C5H9DyN2O8 (C2221): calculated and measured properties

Volume. Calculations give 10.17 Å³/atom with r2SCAN+rVV10. Experiment gives 10.46 Å³/atom (296 K, diffraction).